According to HSE06, Zn4Se3S (P-43m) has a calculated least direct gap of 2.50 eV, a calculated band gap with spin-orbit coupling of 2.38 eV, a density of 4.93 g/cm³ and an energy above competing phases of 8 meV/atom.

At the HSE06 level, ZrSnF6 (P2/c) shows a calculated least direct gap of 5.03 eV.

At the HSE06 level, gadolinium tungstate (Gd2W3O12) (C2/c) shows a calculated least direct gap of 5.29 eV.

According to HSE06, β-sodium vanadium trioxide (Pnma) has a calculated least direct gap of 4.70 eV. In the lab, NaVO3 (C2/c) shows a band gap of 3.1 eV (powder, 295 K, diffuse reflectance).

At the HSE06 level, double perovskite tricalcium tungstate shows a calculated least direct gap of 4.91 eV and a calculated band gap with spin-orbit coupling of 4.66 eV. Experiment gives Ca3WO6 (P21/c) a band gap of 3.6 eV (powder, diffuse reflectance).

According to HSE06, CaMn2O4 (Pbcm) has a calculated least direct gap of 3.76 eV.

According to r²SCAN, triclinic CaGe2O5 has a calculated least direct gap of 3.50 eV.

According to HSE06, Ca3Bi2Te6 (R-3m) has a calculated least direct gap of 1.35 eV.

At the r2SCAN+rVV10 level, K4SeCl2 (I41/amd) shows a calculated least direct gap of 2.74 eV.

According to HSE06, silicon monotelluride (SiTe) (Cmc2_1) has a calculated least direct gap of 1.05 eV and a calculated band gap with spin-orbit coupling of 0.92 eV. Experimentally, SiTe (amorphous) has an optical gap of 1.24 eV (mobility edge to mobility edge transition, pump-probe reflectivity).

According to HSE06, lithium tellurate (Li2TeO4) (P4_122) has a calculated least direct gap of 4.43 eV and a calculated band gap with spin-orbit coupling of 4.43 eV.

According to HSE06, Ba2Bi2O5 (P2_1/c) has a calculated least direct gap of 2.95 eV and a calculated band gap with spin-orbit coupling of 2.70 eV.

At the HSE06 level, tetragonal strontium titanium oxide (I4/mcm) shows a calculated least direct gap of 3.40 eV, a calculated band gap with spin-orbit coupling of 3.39 eV, a density of 5.16 g/cm³ and an energy above competing phases of -35 meV/atom. When SrTiO3 (I4/mcm) is measured, the band gap is 3.26 eV (perovskite, single crystal, 3 K, optical absorption) and the band gap is 3.25 eV (perovskite, single crystal, 8 K, time-gated photoluminescence). When SrTiO3 (cubic, Pm-3m) is measured, the density is 5.1 g/cm³ (298 K).

At the HSE06 level, Ag4CdGe2S7 (Cc) shows a calculated least direct gap of 1.95 eV and a calculated band gap with spin-orbit coupling of 1.88 eV.

At the HSE06 level, LiGaO2 (Pna21) shows a calculated least direct gap of 5.09 eV, a calculated band gap with spin-orbit coupling of 5.09 eV, a density of 4.18 g/cm³ and an energy above competing phases of -100 meV/atom. Experimentally, it has a band gap of 5.2 eV, a band gap of 5.6 eV (orthorhombic) and a density of 4.17 g/cm³ (orthorhombic, single crystal).

According to HSE06, TlYTe2 (R-3m) has a calculated least direct gap of 1.92 eV and a calculated band gap with spin-orbit coupling of 0.90 eV.

At the HSE06 level, GaTiTaO6 (P4_2nm) shows a calculated least direct gap of 3.52 eV.

According to HSE06, Hg3ZnSe4 (I-42m) has a calculated least direct gap of 0.39 eV and a calculated band gap with spin-orbit coupling of 0.26 eV.

According to HSE06, Ge3As2Se6 (R-3m) has a calculated least direct gap of 0.59 eV.

According to HSE06, Sr7Zr(BO3)6 (R-3) has a calculated least direct gap of 5.89 eV and a calculated band gap with spin-orbit coupling of 5.86 eV.

At the HSE06 level, Na2ReO3 (P6_3/mcm) shows a calculated least direct gap of 2.96 eV.

At the HSE06 level, Ag2HgSe2 (P2_1/c) shows a calculated least direct gap of 0.88 eV and a calculated band gap with spin-orbit coupling of 0.88 eV.

According to HSE06, aluminum orthotantalate (AlTaO4) (P2/c) has a calculated least direct gap of 5.61 eV, a density of 7.52 g/cm³ and an energy above competing phases of 21 meV/atom. Measurements on AlTaO4 (alumotantite, Pbcn) find a density of 7.47 g/cm³.

According to HSE06, Ag3Sn2Si3P6 (I-43m) has a calculated least direct gap of 0.55 eV and a calculated band gap with spin-orbit coupling of 0.50 eV.